Simulation summary

formula & space group & case & experiment & theory & remark & result \\
\hline
CdSnO₃ & R3̄c, no. 167 & (0001) plane strained biaxially by +2%, remaining dimensions unchanged & unstrained CdSnO3 (Pnma): band gap = 3.0 eV (powder) & DD-r2SCANH & - & calculated minimum direct energy gap 2.543 eV; median energy of optical transitions 9.708 eV \\
YSCl & Pmmn, no. 59 & - & - & HSE06+D3 & - & mean atomic volume 27.3 Å³ per atom \\
V₇Cu & I4/mmm, no. 139 & - & - & TM & - & near-Fermi-level density of states (DOS, window half-width ≈ 0.2 eV) 1.204 states/eV per atom \\
Fe₃Pt₁₂Cu & P4/mmm, no. 123 & - & - & DFT (r2SCAN) & not the ground state & S-wave velocity of the polycrystalline material 2.205 km s⁻¹; Debye temperature (elastic) 301.5 K \\